Within PBE+D3+U, a (1 0 0) slab of Zn3O2S in Imm2, No. 44 (6.9 Å film) is found to have an electron affinity χ of 4.2 eV.
Neutral antisite Li on the Ti sublattice (Li_Ti) in LiTi2O4 in I41/amd, No. 141 (28-atom cell) was studied in DFT (PBEsol), where its density of states within about 0.4 eV of the Fermi energy equals 0.159 states/eV per atom.
A (001) film of CsI (about 12 Å thick) was studied in rSCAN, where its electron affinity χ equals 1.3 eV.
Au-site Cu (Cu_Au) in purple plague (AuAl2) (1 in 16) was studied in r²SCAN+D3(BJ), where its substitutional energy equals 0.9 eV.
Within hybrid DFT (HSE06), Y3ScAl2N6 in C2, No. 5 is found to have a theoretical VBM–CBM gap of 1.7 eV.
A (0 1 0) slab of ordered K0.8Na0.2Cl in Immm, No. 71 (6.2 Å film) was studied in DFT (PBEsol), where its surface formation energy equals 0.1 J/m2.
Within PBE0@PBE, Sb2Se2Te in R3m, No. 160 (remark: doubtful: the step to a band edge, which was taken from another method's bands, may not hold here) is found to have a theoretical VBM–CBM gap of 0.6 eV.
Within hybrid DFT (HSE06), a (0 0 1) slab of baddeleyite-type TiO2 (10.0 Å film) is found to have an ionization potential of 8.7 eV. As measured, TiO2 (P42/mnm) has an ionisation energy of 7.36 eV (single crystal, (001) face, photoelectron spectroscopy).
Within DFT (PBEsol), the (11-20) surface of InAlP2 in P3m1 (6.0 Å film) is found to have an ionization potential of 5.6 eV.
A (0 0 1) slab of rock-salt SnSe in Fm-3m, No. 225 (14.9 Å film) was studied in hybrid DFT (HSE06), where its theoretical minimum direct band gap equals 0.203 eV. Experiment gives bulk SnSe (orthorhombic (GeS-type, Pnma)) a smallest direct gap of 1.07 eV (single crystal, 20 K, photoreflectance).
Within DFT (r2SCAN), Hg-site In (In_Hg) (next to 1 Se and 5 Te) in SnHgSeTe in Pm, No. 6 (under -1.6% of biaxial strain in the (100) plane ({100} on the underlying tetragonal axes), 1 in 8) is found to have a density of states within about 0.4 eV of the Fermi energy of 0.301 states/eV per atom.
Within PET-OMat-S (machine-learned potential), a neutral Cu-on-Mg antisite in MgCu2O4 in C2/c (28-atom cell, from the pure elements) is found to have a defect formation enthalpy ΔHf of 4.9 eV.
HfZr3Se4S4 in C2, No. 5 was studied in DFT (PBE) (remark: doubtful: the gap is so narrow that the bands may be crossed or inverted), where its theoretical VBM–CBM gap equals 0.1 eV.
Ti2SnSiO8 in I-4m2, No. 119 was studied in DFT (PBEsol), where its hole effective mass (harmonic mean over directions) equals 1.415 m0.
AlGa5As6 in Cm, No. 8 was studied in HSE06@PBE, where its theoretical VBM–CBM gap equals 1.1 eV.
A (11-20) slab of Cd2Zn3S3Se2 in R3m, No. 160 (8.0 Å film) was studied in DFT (LDA), where its ionization potential equals 6.1 eV.
LaRu3Si2 in P6/mmm, No. 191 was studied in optB88-vdW, where its density of states within about 0.4 eV of the Fermi energy equals 0.830 states/eV per atom.
Within PBE+D3(BJ), BiAsF10 in P4/m, No. 83 is found to have an electron effective mass m* of 1.18 m0.
Within r²SCAN+SOC, a (11-20) slab of AgAl in R-3m, No. 166 (4.4 Å film) is found to have a density of states within about 0.2 eV of the Fermi energy of 0.643 states/eV per atom.
Within HSE06@PBE, BeSe in P63mc, No. 186 (under -3% of biaxial strain in the (0001) plane) is found to have a theoretical widest DOS gap near the Fermi level EF of 3.590 eV and a theoretical gap between the highest occupied and lowest unoccupied levels of 3.590 eV. Experimentally, unstrained BeSe (F-43m) has a band gap of 4.2 eV.
A (1 1 0) slab of TiSnS4 in Imma, No. 74 (5.0 Å film) was studied in hybrid DFT (HSE06), where its electron affinity χ equals 5.0 eV.
A neutral vacancy on the Ga sublattice (V_Ga) in ordered In0.75Ga0.25Se in P3m1, No. 156 (32-atom cell) was studied in PBE+D3(BJ) (remark: doubtful: the moment doesn't fit the electron count, so bands are partly filled on this k-mesh), where its total spin moment ms of the cell equals 0.775 μ_B and its largest single-site spin moment (m_max) equals 0.069 μ_B.
The (010) surface of ZrTiSi2 in Pmc21 (15.4 Å film) was studied in DFT (LDA), where its work function Φ equals 3.6 eV.
Within DFT (LDA), a (1 0 0) slab of BaPtSi3 in I4mm, No. 107 (4.4 Å film) is found to have a work function Φ of 3.4 eV.